Calculated properties

According to EAM (force field), monoclinic FeCo₂Ni₃Pd₂ (Pm) has a bulk modulus of 154 GPa.
According to DFT-PBE, orthorhombic Fe₂CoAu (Pmmm) has a bulk modulus of 158 GPa.
At the PET-OMAD-S+D3(BJ) (machine-learned potential) level, rhombohedral AsI₃ (arsenic(III) iodide) (R-3) shows a bulk modulus of 21 GPa.
At the MACE-MPA-0 (machine-learned potential) level, Pd3Pt2NiSiGe2 (Pm) shows a bulk modulus of 164 GPa.
According to PBE+D3(BJ), trigonal Sn₂PtS₄Se₂ (P3m1) has a bulk modulus of 41 GPa.
When Ge2SeTe (alloy, R3m) is measured, the bulk modulus is 43 GPa (synchrotron powder XRD in a diamond anvil cell). According to DFT-PBEsol, Ge2SeTe (Cm) has a bulk modulus of 47 GPa.
According to EAM (force field), L12 PdPt₃ has a bulk modulus of 284 GPa.
At the MACE-MPA-0 (machine-learned potential) level, NaCl-type scandium monocarbide shows a bulk modulus of 141 GPa.